Calculated properties

intermetallic TaNi3 (R-3m, No. 166) by HSE06 (remark: doubtful: it includes the strain energy of another functional's geometry) -> ΔEf -0.25 eV atom⁻¹
MgMnBi2S4Cl2 (C2/m, No. 12) by r2SCAN (remark: not the ground state) -> ΔEf -1.10 eV atom⁻¹
antifluorite dilithium sulfide (Fm-3m, No. 225) by vdW-DF (remark: doubtful: it includes the strain energy of another functional's geometry) -> ΔEf -1.51 eV atom⁻¹ [observed: formation enthalpy -440 kJ/mol (298 K, thermochemical tables)]
indium manganese zirconium sulfide In2MnZr2S6 (C2/m, No. 12) by PBEsol (remark: not the ground state) -> ΔEf -1.04 eV atom⁻¹
Ca2GaGeAs (P2_1/m, No. 11) by HSE06 (remark: doubtful: it includes the strain energy of another functional's geometry) -> ΔEf -0.75 eV atom⁻¹
U2N2Te (I4/mmm, No. 139) by BLYP (remark: doubtful: it includes the strain energy of another functional's geometry) -> ΔEf -1.38 eV atom⁻¹
BaSrIrBiO6 (P1, No. 1) by rev-vdW-DF2 (remark: doubtful: it includes the strain energy of another functional's geometry) -> ΔEf -1.92 eV atom⁻¹
MgZnSiGeO6 (Cm, No. 8) by PBEsol -> ΔEf -2.12 eV atom⁻¹